Calculated properties

| Compound | Space group | System | Theory | Remark | Largest single-site spin moment (m_max) [μ_B] | measured |
|---|---|---|---|---|---|---|
| K2RuBr6 | C2/m, #12 | - | r2SCAN meta-GGA | - | 1.516 | - |
| BaAgCrTe3 (001) surface | P21/m, #11 | d_slab = 9.5 Å | HISS | - | 3.716 | - |
| In3GaN2As2 | Cm, #8 | neutral vacant In site (Va_In) (next to 1 N), 48-atom supercell | r2SCAN50 | - | 0.359 | - |
| Sr3CaRu2O9 | P21/c, #14 | - | r2SCAN meta-GGA | not the ground state | 1.693 | ordered moment 1.77 μB (for Ru, 1.5 K, neutron powder diffraction) |
| Li3SbNi2O6 | C2/m, #12 | - | mTASK | - | 1.706 | ordered moment 1.62 μB (for Ni, low-temperature neutron powder diffraction) |
| MnPtSe4 | P2/m, #10 | - | r2SCAN meta-GGA | - | 3.473 | - |
| ordered Sn0.25Si0.25Ge0.5 | Pmm2, #25 | neutral vacant Ge site (Va_Ge) (site 3 of 6), 32-atom supercell | AM05 | - | 0.000 | - |
| CrAsTe | Pca21 | (100) surface, 6.3 Å film | HSE06 hybrid DFT | - | 3.375 | - |
| MgVI4 | P2/m, #10 | nanosheet, N = 2 layers | r2SCAN meta-GGA | - | 2.559 | - |
| CsTbS2 | R-3m, #166 | - | DFT (PBEsol) | - | 5.864 | - |
| double perovskite strontium aluminum tantalate | Fm-3m, #225 | Sc at the Ta position (Sc_Ta), sublattice concentration 1/4 | r2SCAN+D3(BJ) | - | 0.181 | - |
| CrCo3Te4Br4 | P1, #1 | - | r2SCAN+rVV10 | doubtful | 3.271 | - |
| orthorhombic gadolinium indate | - | - | DFT (PBEsol) | - | 6.853 | - |
| CuTaVO6 | P1, #1 | - | WC | not the ground state | 0.549 | - |
| UIr2Ge2 | P4/nmm | (100) surface, 8.3 Å film | HSE06 hybrid DFT | not the ground state; doubtful: the result may have an error that comes from the set-up or the analysis | 1.988 | - |
| CuZrF6 | C2/m | (001) surface, 12.4 Å film | HSE06 hybrid DFT | doubtful | 0.875 | - |